Computed values

MACE-MPA-0 (machine-learned potential) run on half-Heusler TiNiGe in F-43m finished: volume = 15 Å3/atom
r²SCAN run on Ba3ZrTi2O9 in P4mm, at a pressure of 20 GPa finished: volume = 12 Å3/atom
EAM (force field) run on FeMo2 in P-3m1, ordered P-3m1 structure with 42% unlike-atom pairs finished: volume = 14 Å3/atom
DFT-LDA run on marcasite-type iron diphosphide, +3% equibiaxial strain in (001) finished: volume = 13 Å3/atom
vdW-DF-C09 run on Al2Rh in P4/mmm finished: volume = 17 Å3/atom
GGA-PBEsol run on ordered In0.5Ga1.5O3 in R3, uniaxially strained by -1.5% along [0001] finished: volume = 10 Å3/atom
GGA-PBE run on In4As3N in P-43m finished: volume = 26 Å3/atom
PET-OMAD-S (machine-learned potential) run on MgCdW2O6 in R3 finished: volume = 11 Å3/atom
GFN1-xTB (tight binding) run on WMoS3Se in P3m1, -1% biaxial strain in the (0001) plane finished: volume = 17 Å3/atom
SevenNet-0 (machine-learned potential) run on ScBiAl2O6 in I-42m, at a pressure of 7.5 GPa finished: volume = 10 Å3/atom
PBE+D3 run on Al4P2AsSb in Pmm2 finished: volume = 23 Å3/atom
GFN1-xTB (tight binding) run on ordered Sn0.25Si0.75 in R3m finished: volume = 24 Å3/atom
rigid-ion Morse (force field) run on karrooite (magnesium dititanate) finished: volume = 12 Å3/atom; vs measured: volume 11.37 Å³/atom (diffraction)
PET-OMat-S (machine-learned potential) run on Co2SnBi in P21, at 4 GPa finished: volume = 17 Å3/atom
PET-MAD-S 1.6 (machine-learned potential) run on PtCoOSe in R3m finished: volume = 14 Å3/atom
MACE-MPA-0 (machine-learned potential) run on Cu2SSe in P3m1, +1.5% uniaxial strain along [0001] finished: volume = 19 Å3/atom